Q: What does r2SCAN give for the (015) orthorhombic B4Mn2V surface (space group No. 71)?
A: The E_surf is 2.83 J/m^2.

Task: estimate the r2SCAN result for the (100) orthorhombic Ag3AsSe4 surface (space group No. 31) (remark: may be polar).
Answer: E_surf 0.31 J/m^2

Task: estimate the r2SCAN result for hexagonal Al2Fe3Ge (space group No. 194).
Answer: shear modulus G 76 GPa and Young's modulus of elasticity 193 GPa

Task: estimate the r2SCAN result for the (010) triclinic MgMoO4 surface (space group No. 2).
Answer: E_vac − E_VBM 7.18 eV

Task: estimate the r2SCAN result for tetragonal Co4Fe3Ge (space group No. 123).
Answer: atomic volume 11.6 Å³ per atom

Q: What does r2SCAN give for orthorhombic Ir5Y6 (space group No. 71)?
A: The incompressibility is 117 GPa.

Q: What does r2SCAN give for the (10-17) surface of Li4LaP2 (space group R-3m)?
A: The electron work function is 3.20 eV.

Measurements on Sn2H3CPO3Cl2 (P-1) find a volume of 16.33 Å³/atom (293 K, diffraction).
Task: estimate the r²SCAN+rVV10 result for triclinic Sn2H3CPO3Cl2 (space group No. 2).
Answer: atomic volume 15.9 Å³ per atom